Simulation summary

layered perovskite calcium pyroniobate in P2₁, No. 4 / r2SCAN (remark: without LO-TO splitting) / highest phonon wavenumber at q = 0 (without LO–TO splitting) 874 cm⁻¹
CsCl-type cesium bromide in Pm3̄m, No. 221 / HSE06 / cell volume per atom 41.4 Å3/atom
Ga5PAs3Sb in Imm2 / PBEsol / bulk modulus K 67 GPa
Ge3Sn8C in P3m1, -3% biaxial strain in the (0001) plane / r2SCAN / out-of-plane strain ε⊥ for the (0001) orientation 1.599 %
AgIn₆Sn in P4/mmm, No. 123 / MACE-MPA-0 (machine-learned potential) / formation energy per atom 0.03 eV/atom
Mg₂WO₅ in Cmcm, No. 63 / PET-OMat-S (machine-learned potential) / bulk modulus K 122 GPa
ε-titanium monoxide, +1.5% (0001) biaxial strain, out-of-plane dimension fixed / r2SCAN+rVV10 / electronic DOS in a window of about ±0.2 eV centered on the Fermi energy 0.119 states/eV per atom
Ca₄As₂HBr in R3̄m, No. 166 / PBEsol / bulk modulus K 32 GPa
AgCuHgGeS₄ in Ama2, No. 40 / PET-OMat-S (machine-learned potential) / Hill shear modulus 14.76 GPa / Young's modulus E in the Hill approximation 40.53 GPa / polycrystalline Poisson's ratio ν (Hill average) 0.373 / longitudinal wave speed cL in a polycrystal 3.705 km/s / S-wave velocity of the polycrystalline material 1.669 km/s / Debye temperature ΘD from the average sound velocity 198.7 K
Ga₃Se₂S in P3m1, No. 156, at 3 GPa / rev-vdW-DF2 / cell volume per atom 22.0 Å3/atom
WCr10 in C2/m, -0.5% biaxial strain in the (010) plane / r2SCAN / first-shell W bond distance (max.) 2.900 Å / out-of-plane strain ε⊥ for the (010) orientation 0.280 %
Pb₃CdTe₄ in R3̄m, No. 166 / PET-MAD-S 1.6 (machine-learned potential) / cell volume per atom 33.3 Å3/atom
HfZrSTeSe₂ in Pm, No. 6, (100) biaxial strain, ε = -2.25% / SCAN+rVV10 / electronic DOS in a window of about ±0.2 eV centered on the Fermi energy 0.118 states/eV per atom
Fe₄IrCoSi₂ in P4̄m2, No. 115 / PBEsol+SOC / electronic DOS in a window of about ±0.2 eV centered on the Fermi energy 0.467 states/eV per atom / largest local magnetic moment (spin contribution) 2.679 Bohr magnetons / max. abs. orbital moment on a single atom 0.062 Bohr magnetons
o-hafnium oxide in Pca2₁, No. 29 / PBEsol / cell volume per atom 11.1 Å3/atom [experimental value: HfO2 (P21/c): volume 11.53 Å³/atom (diffraction)]
rock-salt cadmium oxide, +2% (001) biaxial strain, out-of-plane dimension fixed / PBEsol / electronic DOS in a window of about ±0.2 eV centered on the Fermi energy 0.220 states/eV per atom / average vF 2.283 10⁵ m/s / energy difference ΔE with respect to the unstrained lattice 9.345 meV/atom / average of the two in-plane principal stresses (tension taken as positive) 5.682 GPa